Calculated properties

We ran DFT (PBEsol) on rhombohedral BaVF6 [R-3m] (remark: without LO-TO splitting) and found that its highest optical phonon frequency at Γ is 607 1/cm.
We ran SevenNet-0+D3(BJ) (machine-learned potential) on tetragonal Rb2SrSnS4 [I-42m] (remark: without LO-TO splitting) and found that its highest optical phonon frequency at Γ is 314 1/cm.
When orthorhombic CuC2N3 [Cmcm] (biaxially strained by +1% in the (010) plane) is calculated with HSE06+D3 (remark: without LO-TO splitting), the highest optical phonon frequency at Γ is 2496 1/cm. Experiment gives unstrained CuC2N3 (Cmcm) a highest zone-centre phonon of 2294 cm⁻¹ (powder, Raman and infrared spectroscopy).
We ran HSE06 hybrid DFT on triclinic RbCdBiBr3Cl3 [P1] (remark: without LO-TO splitting) and found that its highest optical phonon frequency at Γ is 226 1/cm.
We ran DFT (PBEsol) on tetragonal HfTaNb [I4mm] (remark: without LO-TO splitting) and found that its highest optical phonon frequency at Γ is 184 1/cm.
When NaCuC2 [P4/mmm] (-2% biaxial strain in the (110) plane) is calculated with r²SCAN+D4 (remark: without LO-TO splitting), the highest optical phonon frequency at Γ is 2073 1/cm.
When tetragonal CaCuTeF [P4/nmm] (biaxially strained by +1.5% in the (001) plane, cell otherwise fixed) is calculated with PBEsol+SOC (remark: without LO-TO splitting), the highest optical phonon frequency at Γ is 268 1/cm.
We ran HSE06 hybrid DFT on chalcopyrite ZnSiN2 (biaxially strained by +2% in the (110) plane) (remark: without LO-TO splitting) and found that its highest optical phonon frequency at Γ is 877 1/cm.
When monoclinic NOCl [P21/c] (external pressure of 2 GPa) is calculated with rVV10 (remark: without LO-TO splitting), the highest optical phonon frequency at Γ is 1905 1/cm.
When rhombohedral Al5P2As2Sb [R3m] (external pressure of 1.5 GPa) is calculated with MACE-MPA-0 (machine-learned potential) (remark: without LO-TO splitting), the highest optical phonon frequency at Γ is 448 1/cm.
When MgZnIn4O8 [F-43m] (-2.25% uniaxial strain along [111]) is calculated with r2SCAN meta-GGA (remark: without LO-TO splitting), the highest optical phonon frequency at Γ is 605 1/cm.
We ran DFT (PBEsol) on monoclinic Nb5V [C2/m] (remark: without LO-TO splitting) and found that its highest optical phonon frequency at Γ is 206 1/cm.
We ran DFT (PBEsol) on orthorhombic InGa3Al2P6 [Pmm2] (remark: without LO-TO splitting) and found that its highest optical phonon frequency at Γ is 444 1/cm.
We ran PET-OMat-S (machine-learned potential) on ZrTa3Ge2 [Fmm2] (remark: without LO-TO splitting) and found that its highest optical phonon frequency at Γ is 292 1/cm.
When trigonal CaInO6I [P312] is calculated with HSE06 hybrid DFT (remark: without LO-TO splitting), the highest optical phonon frequency at Γ is 726 1/cm.
We ran HSE06+D3(BJ) on trigonal HfZrTiSe6 [P312] (remark: without LO-TO splitting) and found that its highest optical phonon frequency at Γ is 284 1/cm.
We ran DFT (PBEsol) on InBi [P4/nmm] (remark: doubtful: it relaxed to a cell whose proportions differ from the given one's by over 8%; without LO-TO splitting) and found that its highest optical phonon frequency at Γ is 121 1/cm.
We ran rVV10 on 3R-MoSe2 (uniaxial [1-100] strain of +0.5%) (remark: without LO-TO splitting) and found that its highest optical phonon frequency at Γ is 327 1/cm. In the lab, MoSe2 (2H, P63/mmc) shows a highest zone-centre phonon of 353 cm⁻¹ (few layers, film, 2 layers, 300 K, confocal Raman).
We ran PET-OMat-S (machine-learned potential) on Mg2Pd2Sn [Immm] (remark: without LO-TO splitting) and found that its highest optical phonon frequency at Γ is 287 1/cm.
We ran DFT (PBEsol) on monoclinic BaBi2O4 [C2/m] (remark: without LO-TO splitting) and found that its highest optical phonon frequency at Γ is 485 1/cm.
When Ti3WAl4 [C2] is calculated with MACE-MPA-0 (machine-learned potential) (remark: without LO-TO splitting), the highest optical phonon frequency at Γ is 337 1/cm.
We ran HSE06 hybrid DFT on InGa3P2Sb2 [P3m1] (remark: without LO-TO splitting) and found that its highest optical phonon frequency at Γ is 355 1/cm.
We ran DFT (PBEsol) on InGaBAs3 [Imm2] (remark: without LO-TO splitting) and found that its highest optical phonon frequency at Γ is 556 1/cm.
When cubic CaTiZnGa [F-43m] is calculated with DFT (PBEsol) (remark: without LO-TO splitting), the highest optical phonon frequency at Γ is 250 1/cm.